Calculated properties

WTiCGe (R3m) was studied in DFT-PBE, where its computed band gap equals 0.00 eV.
zinc-blende HgSe (biaxially strained by +3% in the (001) plane) was studied in DFT-PBE, where its E_strain equals 5.724 meV atom⁻¹ and its average in-plane stress (tensile positive) equals 0.989 GPa.
Co₆Pd (C2/m, no. 12) was studied in DFT-PBEsol, where its magnetic moment per atom equals 1.47 μ_B/atom.
Within r²SCAN+rVV10, MoNbS₄ (Cm, no. 8) (fixed NbMoSe₄ cell) is found to have a DOS within ~0.2 eV of E_F of 0.371 states/eV per atom.
Ge₃SnTe₄ (C2/m, no. 12) was studied in LDA (VWN), where its computed band gap equals 0.29 eV.
NbO₄Sn (R3̄m, no. 166) was studied in SevenNet-l3i5 (machine-learned potential), where its shear modulus (VRH average) equals 66.92 GPa, its E_VRH equals 171.2 GPa, its C11 equals 206.3 GPa, its C12 equals 55.63 GPa, its C13 equals 115.0 GPa and its C33 equals 185.7 GPa.
AlBi₂Ga (P3m1, no. 156) (-3% uniaxial strain parallel to [0001]) was studied in DFT-PBEsol, where its unit cell dimension a equals 4.502 angstrom, its c-axis lattice parameter equals 7.141 angstrom, its density equals 6.817 g/cc, its mean nearest-neighbor separation equals 2.720 angstrom, its smallest first-neighbour distance of gallium equals 2.712 angstrom and its largest Ga–ligand distance in the first coordination shell equals 2.736 angstrom.
LiSrTiH6 (F-43m) (-3% uniaxial strain along [111]) was studied in DFT-PBEsol, where its highest spin moment of any atom equals 0.640 μ_B, its E_strain equals 1.267 meV atom⁻¹ and its uniaxial stress (tension positive) equals -0.594 GPa.
monoclinic Li₂MnO₃ (+1.5% uniaxial strain parallel to [100]) was studied in DFT-PBEsol (remark: not the ground state), where its largest O–ligand distance in the first coordination shell equals 2.177 angstrom and its ⟨ε_⊥⟩ equals -0.276 %.
geikielite (MgO₃Ti) was studied in revPBE (remark: doubtful), where its conduction-band effective mass equals 3.78 m_e.
Measurements on Hf2SSe3 (alloy, P-3m1) find a band gap of 1.35 eV (300 K, optical absorption edge). Within GW (G₀W₀@PBE), Hf₂SSe₃ (P3m1, no. 156) is found to have a computed band gap of 0.97 eV.
Within DFT-PBE, FeRuSi₄ (R3̄m, no. 166) is found to have a density of 5.312 g/cc, a mean nearest-neighbor separation of 2.339 angstrom, a unit cell dimension a of 3.715 angstrom, a c-axis lattice parameter of 21.13 angstrom and an average distance from the Fe site to its 8 nearest neighbors of 2.327 angstrom.
IrNiSi₂ (Pmn2₁, no. 31) (under +2.25% shear between [100] and [001]) was studied in DFT-r2SCAN, where its mean nearest-neighbor separation equals 2.346 angstrom, its smallest first-neighbour distance of iridium equals 2.345 angstrom and its largest Ir–ligand distance in the first coordination shell equals 2.929 angstrom.
C₃O₈Sn (C2, no. 5) was studied in MACE-MPA-0 (machine-learned potential), where its E_f equals -1.15 eV/atom.
AgAl₂Cu (P6̄m2, no. 187) (biaxially strained by -0.5% in the (0001) plane) was studied in PET-MAD-S 1.6 (machine-learned potential) (remark: without LO-TO splitting), where its ω_max(Γ) equals 288 cm-1.
Within PET-OMat-S (machine-learned potential), Co₂GeNi₂Si (Pm, no. 6) (+0.75% uniaxial strain parallel to [001]) is found to have an E_strain of 0.413 meV atom⁻¹ and a uniaxial stress (tension positive) of 1.552 GPa.
Ge₅N₈Si (Pm, no. 6) (biaxially strained by +1.5% in the (001) plane) was studied in HSE06@PBE, where its computed lowest direct bandgap equals 3.857 eV.
S₄SiSn₂ (P2₁/c, no. 14) (uniaxial [010] strain of +4.5%, laterally clamped) was studied in rev-vdW-DF2 (remark: doubtful), where its conduction-band effective mass equals 0.86 m_e.
Within DFT-PBE, Ge₂S₃Sn (C2/m, no. 12) is found to have an atomic volume of 21.9 Å3/atom.
Within LAK, rutile GeO₂ (P4₂/mnm, no. 136) is found to have a harmonic mean of the directional hole effective masses of 1.333 m_e.
Within DFT-PBEsol, Cu₂LaSi₂ (I4/mmm, no. 139) is found to have a DOS within ~0.2 eV of E_F of 0.277 states/eV per atom.
GeO₆Si₂ (C222, no. 21) ((001)-plane biaxial strain: -1.5%, cell clamped out of plane) was studied in rigid-ion Morse (force field), where its E_strain equals 5.705 meV atom⁻¹ and its average in-plane stress (tensile positive) equals -4.189 GPa.
SrZn₂ (Fd3̄m, no. 227) was studied in PET-MAD-S 1.6 (machine-learned potential) (remark: without LO-TO splitting), where its ω_max(Γ) equals 135 cm-1.
Within DFT-r2SCAN, Al₂LuO₆Y (Imm2, no. 44) is found to have an atomic volume of 10.0 Å3/atom.
Within PET-OMat-S (machine-learned potential), MgSSeZn (P3m1, no. 156) is found to have an E_f of -1.06 eV/atom.
A nanosheet of GeSe (fixed GeS cell) was studied in DFT-PBEsol (remark: without LO-TO splitting), where its ω_max(Γ) equals 225 cm-1.
CdO₆Si₂Zn (R3, no. 146) (biaxially strained by +4.5% in the (0001) plane) was studied in DFT-r2SCAN, where its out-of-plane strain normal to (0001) equals -2.835 %.
Experimentally, unstrained CuLaOS (ZrCuSiAs type, P4/nmm) has a band gap of 3.1 eV (direct). Within GW (G₀W₀@PBE), CuLaOS (P4/nmm, no. 129) (biaxially strained by +2% in the (001) plane) is found to have a computed lowest direct bandgap of 2.696 eV.
Within DFT-PBEsol, CGe₂Si (Pmm2, no. 25) is found to have a largest C–ligand distance in the first coordination shell of 2.049 angstrom.
Within PW91, CuInO₂ (P6̄m2, no. 187) (fixed CuScO₂ cell) is found to have a magnetic moment per atom of 0.01 μ_B/atom.
Na2Zn2O3 (P43212) (+1% biaxial strain in the (100) plane) was studied in DFT-PBEsol, where its harmonic mean of the directional hole effective masses equals 0.871 m_e, its E_strain equals 0.779 meV atom⁻¹ and its average in-plane stress (tensile positive) equals 1.116 GPa.
β-tin Si (I4₁/amd, no. 141) (uniaxial [110] strain of +4.5%, laterally clamped) was studied in MACE-MPA-0 (machine-learned potential), where its lowest optical phonon frequency at Γ (imaginary shown as negative) equals 135.7 cm-1.